DFT (PBEsol) run on MgZnO2 (R-3m) finished: atomic volume = 9.7 Å³/atom
DFT-LDA run on ZrMoC2 (R-3m), at 9 GPa finished: atomic volume = 10.8 Å³/atom
DFT (PBE) run on MgPt (P2_13) finished: atomic volume = 16.5 Å³/atom
PET-OMat-S (machine-learned potential) run on Rb2Se3 (Cmc2_1), -1.5% uniaxial strain parallel to [010] finished: atomic volume = 35.7 Å³/atom; vs lab value: unstrained Rb2Se3 (Cmc21): volume = 34.02 Å³/atom (diffraction)
PBE+D3(BJ) run on MgPb (P4/mmm), (001)-plane biaxial strain: +1.2% finished: atomic volume = 25.2 Å³/atom
DFT (PBE) run on GaAs (P6_3/mmc), under 4 GPa pressure finished: atomic volume = 19.3 Å³/atom; vs lab value: GaAs (F-43m) at ambient pressure: volume = 22.59 Å³/atom (diffraction)
MACE-MPA-0 (machine-learned potential) run on Cu2InScO4 (C2/m) finished: atomic volume = 13.8 Å³/atom
DFT (PBE) run on Ge (I4/mmm) finished: atomic volume = 26.0 Å³/atom; vs lab value: Ge (Fd-3m): volume = 22.63 Å³/atom (298 K, diffraction)